Simulation summary

compound & symmetry & case & method & remark & result & observed \\
\hline
Cr1 Pd6 Rh1 & P4/mmm & - & PET-OMat-S (machine-learned potential) & not the ground state & stiffness matrix element C44 91.73 GPa; VRH Poisson's ratio 0.240; longitudinal acoustic velocity (polycrystalline average) 4.273 km s⁻¹; transverse wave speed c$_{T}$ in a polycrystalline solid 2.498 km s⁻¹; θ$_{D}$ from elastic constants 335.7 K & - \\
ScTiMn$_{4}$ & P4/mmm & - & PET-OMat-S (machine-learned potential) & - & stiffness matrix element C44 93.95 GPa; VRH Poisson's ratio 0.188; longitudinal acoustic velocity (polycrystalline average) 5.827 km s⁻¹; transverse wave speed c$_{T}$ in a polycrystalline solid 3.613 km s⁻¹; θ$_{D}$ from elastic constants 500.6 K & - \\
HgCd$_{5}$S$_{4}$Te$_{2}$ & P3m1 & - & r2SCAN & - & stiffness matrix element C44 12.51 GPa; VRH Poisson's ratio 0.369; longitudinal acoustic velocity (polycrystalline average) 3.582 km s⁻¹; transverse wave speed c$_{T}$ in a polycrystalline solid 1.632 km s⁻¹; θ$_{D}$ from elastic constants 179.2 K & - \\
CeRuBiO & P4/nmm & - & MACE-MPA-0 (machine-learned potential) & - & stiffness matrix element C44 56.21 GPa; VRH Poisson's ratio 0.299; longitudinal acoustic velocity (polycrystalline average) 4.034 km s⁻¹; transverse wave speed c$_{T}$ in a polycrystalline solid 2.161 km s⁻¹; θ$_{D}$ from elastic constants 267.2 K & - \\
TiAl$_{8}$ & I4/mmm & - & PET-OMat-S (machine-learned potential) & - & stiffness matrix element C44 28.09 GPa; VRH Poisson's ratio 0.426; longitudinal acoustic velocity (polycrystalline average) 6.025 km s⁻¹; transverse wave speed c$_{T}$ in a polycrystalline solid 2.167 km s⁻¹; θ$_{D}$ from elastic constants 288.8 K & - \\
YbPd$_{2}$Pt & P4/mmm & - & SevenNet-0 (machine-learned potential) & - & stiffness matrix element C44 49.57 GPa; VRH Poisson's ratio 0.375; longitudinal acoustic velocity (polycrystalline average) 3.506 km s⁻¹; transverse wave speed c$_{T}$ in a polycrystalline solid 1.570 km s⁻¹; θ$_{D}$ from elastic constants 205.2 K & - \\
FeIr$_{3}$ & Pm-3m & - & HSE06 & not the ground state; doubtful & stiffness matrix element C44 287.9 GPa; VRH Poisson's ratio 0.229; longitudinal acoustic velocity (polycrystalline average) 5.826 km s⁻¹; transverse wave speed c$_{T}$ in a polycrystalline solid 3.456 km s⁻¹; θ$_{D}$ from elastic constants 483.1 K & - \\
GdNiIn$_{4}$Ge$_{2}$ & R-3m & - & MACE-MPA-0 (machine-learned potential) & - & stiffness matrix element C44 30.70 GPa; VRH Poisson's ratio 0.291; longitudinal acoustic velocity (polycrystalline average) 3.721 km s⁻¹; transverse wave speed c$_{T}$ in a polycrystalline solid 2.021 km s⁻¹; θ$_{D}$ from elastic constants 236.1 K & - \\
zinc telluride & R-3m & - & PET-OMAD-S+D3(BJ) (machine-learned potential) & - & stiffness matrix element C44 15.99 GPa; VRH Poisson's ratio 0.249 & ZnTe (F-43m): Poisson's ratio = 0.3 (isotropic average of measured elastic constants) \\
SrBiFeSnO$_{6}$ & R3 & on the lattice of SrBiFeTiO6 & PET-OMat-S (machine-learned potential) & - & stiffness matrix element C44 69.76 GPa; VRH Poisson's ratio 0.312; longitudinal acoustic velocity (polycrystalline average) 5.765 km s⁻¹; transverse wave speed c$_{T}$ in a polycrystalline solid 3.016 km s⁻¹; θ$_{D}$ from elastic constants 429.8 K & - \\
Ti$_{2}$Se & P6$_{3}$/mmc & - & PET-MAD-S 1.6 (machine-learned potential) & - & stiffness matrix element C44 83.36 GPa; VRH Poisson's ratio 0.245; longitudinal acoustic velocity (polycrystalline average) 6.099 km s⁻¹; transverse wave speed c$_{T}$ in a polycrystalline solid 3.543 km s⁻¹; θ$_{D}$ from elastic constants 451.3 K & - \\
Sc$_{5}$In$_{4}$Ge & P4/mmm & - & PET-OMAD-S (machine-learned potential) & - & stiffness matrix element C44 44.12 GPa; VRH Poisson's ratio 0.276; longitudinal acoustic velocity (polycrystalline average) 4.492 km s⁻¹; transverse wave speed c$_{T}$ in a polycrystalline solid 2.500 km s⁻¹; θ$_{D}$ from elastic constants 301.3 K & - \\
Y$_{6}$AlN$_{7}$ & I4/mmm & - & PET-OMat-S (machine-learned potential) & - & stiffness matrix element C44 122.0 GPa; VRH Poisson's ratio 0.194; longitudinal acoustic velocity (polycrystalline average) 7.440 km s⁻¹; transverse wave speed c$_{T}$ in a polycrystalline solid 4.585 km s⁻¹; θ$_{D}$ from elastic constants 623.6 K & - \\
AgCu2AlTe4 & I-42m & - & MACE-MPA-0 (machine-learned potential) & - & stiffness matrix element C44 14.55 GPa; VRH Poisson's ratio 0.384 & - \\
Sc$_{3}$IrRhPb & I4/mmm & - & PET-MAD-S 1.6 (machine-learned potential) & - & stiffness matrix element C44 29.27 GPa; VRH Poisson's ratio 0.312; longitudinal acoustic velocity (polycrystalline average) 3.907 km s⁻¹; transverse wave speed c$_{T}$ in a polycrystalline solid 2.041 km s⁻¹; θ$_{D}$ from elastic constants 253.2 K & - \\
WZrSTe3 & P3m1 & - & rev-vdW-DF2 & - & stiffness matrix element C44 15.92 GPa; VRH Poisson's ratio 0.251 & - \\
AgIn$_{4}$ & I4$_{1}$/a & - & PET-OMat-S (machine-learned potential) & - & stiffness matrix element C44 3.83 GPa; VRH Poisson's ratio 0.439; longitudinal acoustic velocity (polycrystalline average) 2.441 km s⁻¹; transverse wave speed c$_{T}$ in a polycrystalline solid 0.807 km s⁻¹; θ$_{D}$ from elastic constants 92.67 K & - \\
Ti$_{6}$Ge$_{2}$Pt & P-62m & on the lattice of Ti6Ge2Si & PET-MAD-S 1.6 (machine-learned potential) & - & stiffness matrix element C44 79.82 GPa; VRH Poisson's ratio 0.325; longitudinal acoustic velocity (polycrystalline average) 5.477 km s⁻¹; transverse wave speed c$_{T}$ in a polycrystalline solid 2.788 km s⁻¹; θ$_{D}$ from elastic constants 368.0 K & - \\
NiMoSb$_{2}$ & P6$_{3}$/mmc & - & MACE-MPA-0 (machine-learned potential) & - & stiffness matrix element C44 103.2 GPa; VRH Poisson's ratio 0.288; longitudinal acoustic velocity (polycrystalline average) 5.041 km s⁻¹; transverse wave speed c$_{T}$ in a polycrystalline solid 2.748 km s⁻¹; θ$_{D}$ from elastic constants 344.1 K & - \\
Fe$_{6}$ZnSi & R-3m & - & PET-OMat-S (machine-learned potential) & - & stiffness matrix element C44 54.29 GPa; VRH Poisson's ratio 0.271; longitudinal acoustic velocity (polycrystalline average) 4.816 km s⁻¹; transverse wave speed c$_{T}$ in a polycrystalline solid 2.699 km s⁻¹; θ$_{D}$ from elastic constants 399.1 K & - \\
MnNi3Al2 & P4/mmm & - & SevenNet-l3i5 (machine-learned potential) & - & stiffness matrix element C44 75.05 GPa; VRH Poisson's ratio 0.393 & - \\
inverse Heusler Ti$_{2}$FeGa & F-43m & - & PBEsol & - & stiffness matrix element C44 53.17 GPa; VRH Poisson's ratio 0.423 & - \\
VFeGaC & P-3m1 & - & PBEsol & - & stiffness matrix element C44 122.1 GPa; VRH Poisson's ratio 0.274; longitudinal acoustic velocity (polycrystalline average) 6.881 km s⁻¹; transverse wave speed c$_{T}$ in a polycrystalline solid 3.842 km s⁻¹; θ$_{D}$ from elastic constants 572.8 K & - \\
carbon dioxide & I-42d & - & MACE-MPA-0 (machine-learned potential) & - & stiffness matrix element C44 175.3 GPa; VRH Poisson's ratio 0.148; longitudinal acoustic velocity (polycrystalline average) 9.823 km s⁻¹; transverse wave speed c$_{T}$ in a polycrystalline solid 6.315 km s⁻¹; θ$_{D}$ from elastic constants 1031 K & CO2 (Pa-3): Poisson's ratio = 0.26 (80 K), longitudinal speed of sound = 2.9 km/s (80 K, sound velocity measurement by Yamashita and Kato), transverse speed of sound = 1.65 km/s (80 K, sound velocity measurement by Yamashita and Kato), Debye temperature = 151.8 K (calorimetric, low-temperature limit) \\